Calculated properties

1. orthorhombic cesium lead tribromide (Pnma, No. 62): PBE+D3(BJ) (remark: doubtful: it includes the strain energy of another functional's geometry) formation energy from the elements -1.7 eV atom⁻¹
2. ZrSi₂N₄ (Pm, No. 6): PBE formation energy from the elements -1.0 eV atom⁻¹
3. In₂SeS (Pmn2₁, No. 31): PBEsol formation energy from the elements -0.5 eV atom⁻¹
4. Pt₂AlTh (Cmcm, No. 63): MACE-MPA-0 (machine-learned potential) formation energy from the elements -1.1 eV atom⁻¹
5. NbTaTeSe₇ (P1, No. 1): PBEsol formation energy from the elements -0.5 eV atom⁻¹
6. hafnium titanate (Pmn2₁, No. 31): MACE-MPA-0 (machine-learned potential) formation energy from the elements -3.4 eV atom⁻¹; vs expt.: HfTiO4 (orthorhombic alpha-PbO2 type, disordered, Pbcn): formation enthalpy = -2034 kJ/mol (powder, 298 K, oxide-melt solution calorimetry with tabulated oxide enthalpies)
7. HfPtSe4 (C2/m), sheet, 1 layer: PET-MAD-S 1.6+D3(BJ) (machine-learned potential) formation energy from the elements -0.9 eV atom⁻¹
8. chalcopyrite zinc tin diarsenide (I4̄2d, No. 122): rev-vdW-DF2 formation energy from the elements -0.1 eV atom⁻¹; vs expt.: formation enthalpy = -58.6 kJ/mol